Within GW (G₀W₀@PBE), rhombohedral SrAg2PbCl6 (R-3) is found to have a calculated lowest direct bandgap of 5.040 eV.
smithsonite (ZnCO3) (R-3c) was studied in MVS, where its calculated lowest direct bandgap equals 5.699 eV.
RbKAlF5 (Pmmm) (+1.5% shear strain between [010] and [100]) was studied in PBEsol, where its calculated lowest direct bandgap equals 6.513 eV.
monoclinic MgCdTeS (Pm) (strained +5.4% in shear between [001] and [010]) was studied in GW (G₀W₀@r2SCAN), where its calculated lowest direct bandgap equals 2.204 eV.
hexagonal AgAuAl2O4 (P-6m2) (at 10 GPa) was studied in TASK, where its calculated lowest direct bandgap equals 2.581 eV.
Within r2SCAN+D4, trigonal Cu2GaAlO4 (P-3m1) (at 8 GPa) is found to have a calculated lowest direct bandgap of 2.758 eV.
CdPbSSe (P3m1) was studied in HISS, where its calculated lowest direct bandgap equals 1.860 eV and its harmonic average of the effective mass of holes over crystal directions equals 0.990 m₀.
Within HSE06+D3, tetragonal VSbO5 (P4/nmm) is found to have a calculated lowest direct bandgap of 3.805 eV.
Within HSE06, monoclinic KSeO2F (P21/m) ([100] axis strained uniaxially by +0.8%) is found to have a calculated lowest direct bandgap of 5.221 eV, a strain energy of 0.138 meV/atom and a uniaxial tensile stress (negative in compression) of 0.259 GPa.
Within HSE06, monoclinic Sr4CdHgAs4 (Cm) is found to have a calculated lowest direct bandgap of 0.863 eV.
cubic Sr6SnGeNF (F-43m) was studied in GW (G₀W₀@r2SCAN), where its calculated lowest direct bandgap equals 0.439 eV.
monoclinic TlNaTeBr4Cl2 (C2) was studied in HSE12, where its calculated lowest direct bandgap equals 3.409 eV, its harmonic average of the effective mass of holes over crystal directions equals 0.994 m₀, its VRH shear modulus G equals 3.92 GPa, its VRH-averaged elastic modulus E equals 10.51 GPa, its isotropic Poisson ratio (VRH) equals 0.340 and its longitudinal acoustic velocity (polycrystalline average) equals 2.064 km s⁻¹.
Within DD-RSH-CAM, MgCd5S6 (Cm) (-3.6% biaxial strain in the (010) plane, other dimensions held) is found to have a calculated lowest direct bandgap of 3.188 eV.
hexagonal In3PAs2 (P63mc) was studied in HSE06, where its calculated lowest direct bandgap equals 0.689 eV. Experiment gives In3PAs2 (alloy, F-43m) a band gap of 0.7 eV (0 K, transmission edge and photoluminescence).
Within HSE06, NaGeCl3 (R3c) (+2.25% biaxial strain in the (0001) plane) is found to have a calculated lowest direct bandgap of 5.039 eV.
Within HSE06, orthorhombic YAgSe2 (Pmm2) is found to have a calculated lowest direct bandgap of 1.645 eV.